DFT results

CrPd4 [I4/m] was studied in mBEEF (remark: not the ground state), where its V/N equals 15 A^3/atom.
Within DFT-PBEsol, ZrMoGe [Pnma] is found to have a V/N of 17 A^3/atom.
Within PET-OMat-S (machine-learned potential), ordered Sn0.5Si0.25Ge0.25N [Cm] is found to have a V/N of 14 A^3/atom.
ordered Mg0.2Cd0.4Hg0.4S [I-4m2] was studied in DFT-r2SCAN, where its V/N equals 25 A^3/atom.
Ca4Co4B3C [I4mm] was studied in DFT-r2SCAN, where its V/N equals 17 A^3/atom.
Within DFT-PBEsol, GdVO4 [I41/amd] is found to have a V/N of 14 A^3/atom. Experiment gives it a volume of 13.86 Å³/atom (293 K, diffraction).
Nb5Ru [P4/mmm] was studied in DFT-r2SCAN, where its V/N equals 17 A^3/atom.
Cu3AsTe4 [Fmm2] was studied in PET-OMAD-S (machine-learned potential), where its V/N equals 26 A^3/atom.
Within DFT-r2SCAN, TaMo2 [Fd-3m] is found to have a V/N of 17 A^3/atom.
Within MACE-MPA-0+D3(BJ) (machine-learned potential), Sr6Te2SeI6 [C2/m] is found to have a V/N of 40 A^3/atom.
Within PET-OMat-S (machine-learned potential), Sc2MnAlC [C2/m] is found to have a V/N of 15 A^3/atom.
ordered ZnSn0.5Ge0.5As2 [I-4] was studied in DFT-HSE06, where its V/N equals 24 A^3/atom.